Calculated properties

Crystal & Symmetry & Case & Functional & Average volume per atom [Å³/atom] & experiment \\
\hline
Na$_2$PbMnP$_2$O$_8$ & P$\bar{3}$m1 & - & HSE06 hybrid DFT & 12.4 & - \\
Cl & I$\bar{4}$3m & - & DFT-LDA & 34.9 & Cl (Cmce): volume 28.35 Å³/atom (100 K, diffraction) \\
Ba$_3$Mg$_2$Cu$_2$As$_4$ & P$\bar{3}$m1 & - & vdW-DF-C09 & 25.4 & - \\
HfMnRhGe & F$\bar{4}$3m & - & DFT-LDA & 13.9 & - \\
SrZnBiF & P4/nmm & +0.5% biaxial strain in the (001) plane & SevenNet-l3i5 (machine-learned potential) & 24.5 & - \\
cubic TaC & - & -3.6% biaxial strain in the (111) plane & rev-vdW-DF2 & 10.5 & unstrained TaC (Fm-3m): volume 11.04 Å³/atom (diffraction) \\
Ca$_2$FeCuO$_4$ & C2/m & at 4.5 GPa & r2SCAN meta-GGA & 12.2 & - \\
Sr$_2$Y$_2$O$_5$ & P4/mmm & - & r2SCAN meta-GGA & 16.9 & - \\